At the PW91 level, LiInTe2 (P3m1) shows a formation energy of -0.58 eV atom⁻¹.

At the DFT (PBE) level, cubic AgMg2Ge (F-43m) shows a formation energy of 0.01 eV atom⁻¹.

According to DFT (r2SCAN), cubic BiAlSr2O6 (Fm-3m) (remark: doubtful: it includes the strain energy of another functional's geometry) has a formation energy of -2.51 eV atom⁻¹.

According to PET-MAD-S 1.6 (machine-learned potential), zeta′-SnAu5 has a formation energy of 0.00 eV atom⁻¹. Experimentally, it has a formation enthalpy of -34.8 kJ/mol, or -0.0601 eV/atom (ζ′, hcp).

At the DFT (PBE) level, tetragonal Ru2Ge3 (P-4c2) (remark: doubtful: it includes the strain energy of another functional's geometry) shows a formation energy of -0.34 eV atom⁻¹.

At the DFT (PBE) level, CrNiTe2 (P-3m1) (remark: doubtful: it includes the strain energy of another functional's geometry) shows a formation energy of -0.08 eV atom⁻¹.

At the DFT (PBE) level, tetragonal InAlAg2Te4 (I-4) shows a formation energy of -0.33 eV atom⁻¹.

At the PET-MAD-S 1.6+D3(BJ) (machine-learned potential) level, In4Al2N4AsP (Cm) shows a formation energy of -0.38 eV atom⁻¹.

According to DFT (PBE), monoclinic Ta2ScLuO8 (C2) has a formation energy of -3.16 eV atom⁻¹.

At the DFT (PBE) level, orthorhombic InGa2As3 (Imm2) shows a formation energy of -0.30 eV atom⁻¹.

At the DFT (PBEsol) level, monoclinic Cd6TeS2Se3 (Cm) shows a formation energy of -0.45 eV atom⁻¹.

At the DFT (PBE) level, rhombohedral PbGe2Si5 (R3m) shows a formation energy of 0.18 eV atom⁻¹.

According to DFT (PBEsol), cubic Si3As4 (I-43d) (remark: doubtful: it includes the strain energy of another functional's geometry) has a formation energy of 0.15 eV atom⁻¹.

At the DFT (r2SCAN) level, LaYCo6Sn4 (P6/mmm) (remark: doubtful: it includes the strain energy of another functional's geometry) shows a formation energy of -0.02 eV atom⁻¹.

According to BLYP, hexagonal AgBGe (P6_3/mmc) (remark: doubtful: it relaxed to a cell whose proportions differ from the given one's by over 8%) has a formation energy of 0.57 eV atom⁻¹.

According to PW91, Si8C5Ge3 (Cm) (remark: doubtful: it includes the strain energy of another functional's geometry) has a formation energy of 0.24 eV atom⁻¹.

At the DFT (PBEsol) level, cubic KSb2 (Fd-3m) (remark: doubtful) shows a formation energy of -0.25 eV atom⁻¹.

At the DFT (PBEsol) level, monoclinic La2ScYO6 (P2_1/c) shows a formation energy of -3.60 eV atom⁻¹.

At the DFT (PBE) level, orthorhombic In4P2AsSb (Pmm2) shows a formation energy of -0.18 eV atom⁻¹.

At the DFT (PBEsol) level, cubic Al3Ir (Pm-3m) shows a formation energy of -0.46 eV atom⁻¹.

At the DFT (PBE) level, orthorhombic NiCo3Si8 (Pmmm) shows a formation energy of -0.45 eV atom⁻¹.

According to DFT (PBE), orthorhombic Sn4Pd (Ccce) (remark: doubtful: it includes the strain energy of another functional's geometry) has a formation energy of -0.21 eV atom⁻¹. In experiments on it, the formation enthalpy is -135 kJ/mol, or -0.2798 eV/atom.

According to DFT (PBE), monoclinic V3Al3N8 (Pm) (remark: doubtful: it includes the strain energy of another functional's geometry) has a formation energy of -0.79 eV atom⁻¹.

According to DFT (PBEsol), La2YAlO6 (Amm2) has a formation energy of -3.41 eV atom⁻¹.

According to SevenNet-l3i5 (machine-learned potential), rhombohedral AlGaO3 (R3) has a formation energy of -2.35 eV atom⁻¹.

At the WC level, tetragonal Al2IrRh (P4/mmm) (remark: doubtful: it includes the strain energy of another functional's geometry) shows a formation energy of -1.01 eV atom⁻¹.

According to DFT (LDA), orthorhombic ZnCdO2 (Pmc2_1) has a formation energy of -1.50 eV atom⁻¹.

At the DFT (PBEsol) level, monoclinic MoSnO5 (Pm) shows a formation energy of -1.74 eV atom⁻¹.

At the DFT (PBE) level, orthorhombic FeMgF4 (Cmmm) (remark: doubtful: it includes the strain energy of another functional's geometry) shows a formation energy of -2.77 eV atom⁻¹.

According to PET-MAD-S 1.6 (machine-learned potential), orthorhombic Zr3HfSi8 (C222) has a formation energy of -0.52 eV atom⁻¹.

According to rVV10, hexagonal ZnSnSe2 (P-6m2) has a formation energy of -0.38 eV atom⁻¹.

At the DFT (PBEsol) level, cubic GaScO3 (Pm-3m) shows a formation energy of -1.54 eV atom⁻¹.